Computed values

At the DFT-PBEsol level, neutral Cl_{i} in WCl4 (tungsten tetrachloride) (C2/m) (40-site supercell) shows a calculated widest gap near the Fermi level of 0.396 eV and a calculated gap between filled and empty levels of 0.000 eV.
According to DFT-HSE06, neutral Se_{S} (next to 2 Mo and 1 W) in ordered W0.25Mo0.75S0.5Se1.5 (Pm) (24-site supercell) has a calculated widest gap near the Fermi level of 1.399 eV and a calculated gap between filled and empty levels of 1.399 eV.
At the HSE03 level, BaCaMnTe3 (Cmcm) (remark: not the ground state) shows a calculated widest gap near the Fermi level of 1.787 eV, a calculated gap between filled and empty levels of 1.787 eV and a largest spin moment on one atom of 4.563 μB.
According to DFT-PBEsol, neutral Va_{Ni} in AgNi2GaF8 (Cmmm) (24-site supercell) (remark: doubtful: the result may have an error that comes from the set-up or the analysis) has a calculated widest gap near the Fermi level of 1.202 eV.
At the DFT-HSE06 level, ordered BeZn2S0.5Se2.5 (P3m1) shows a calculated widest gap near the Fermi level of 2.866 eV and a calculated gap between filled and empty levels of 2.866 eV.
At the DFT-HSE06 level, a neutral N-on-P antisite in Ga3Al3N4P2 (P-4m2) (48-atom cell) shows a calculated widest gap near the Fermi level of 0.904 eV and a calculated gap between filled and empty levels of 0.904 eV.
According to GFN1-xTB (tight binding), Y_{Ti} in rutile titanium dioxide (on 1 of 8 sublattice sites) (remark: doubtful) has a calculated widest gap near the Fermi level of 1.768 eV and a calculated gap between filled and empty levels of 0.000 eV. In the lab, undoped TiO2 (rutile, P42/mnm) shows a band gap of 3.02 eV (indirect).
According to DFT-HSE06, Cu_{Sn} in ZnSnSb2 (zinc tin antimonide) (I-42d) (on 1 of 8 sublattice sites) has a calculated widest gap near the Fermi level of 0.339 eV and a calculated gap between filled and empty levels of 0.000 eV. When undoped ZnSnSb2 (chalcopyrite, I-42d) is measured, the band gap is 0.4 eV (298 K).
According to DFT (LDA), neutral In_{Ga} (site 2 of 2) in InGa3Al2N6 (C222) (24-site supercell) has a calculated widest gap near the Fermi level of 1.672 eV and a calculated gap between filled and empty levels of 1.672 eV.
At the DFT-HSE06 level, Rb_{Cs} in Cs2Li2HfSe4 (C222) (on 1 of 8 sublattice sites) shows a calculated widest gap near the Fermi level of 3.492 eV and a calculated gap between filled and empty levels of 3.492 eV.
At the DFT-HSE06 level, neutral H_{i} in ordered Mg0.25Cd0.5Hg0.25S (Pm) (32-site supercell) shows a calculated widest gap near the Fermi level of 1.882 eV and a calculated gap between filled and empty levels of 0.000 eV.
At the DFT (LDA) level, fergusonite lanthanum niobate shows a calculated widest gap near the Fermi level of 3.755 eV and a calculated gap between filled and empty levels of 3.755 eV. When it is measured, the band gap is 4.35 eV (monoclinic fergusonite, powder, UV-vis diffuse reflectance).
At the vdW-DF-cx level, Ge6SSeTe4 (P3m1) shows a calculated widest gap near the Fermi level of 0.476 eV and a calculated gap between filled and empty levels of 0.476 eV.
According to DFT-HSE06, As_{Se} (6-fold site) in K2PbZrSe4 (P2/m) (on 1 of 16 sublattice sites) has a calculated widest gap near the Fermi level of 0.964 eV and a calculated gap between filled and empty levels of 0.000 eV.
According to DFT-r2SCAN, Sn_{Y} in M'-yttrium tantalate (P2/c) (on 1 of 4 sublattice sites) has a calculated widest gap near the Fermi level of 2.212 eV and a calculated gap between filled and empty levels of 0.037 eV. When YTaO4 (P2/c) is measured, the optical gap is 5.1 eV (at an unstated temperature, from absorption and luminescence, on a powder).
According to DFT-HSE06, S substituting for O (site 1 of 3) in Mg3V2O8 (Cmce) (1 in 16) has a calculated widest gap near the Fermi level of 3.514 eV and a calculated gap between filled and empty levels of 3.514 eV. Measurements on undoped Mg3V2O8 (Cmce) find an optical gap of 3.85 eV (fundamental absorption boundary, optical absorption).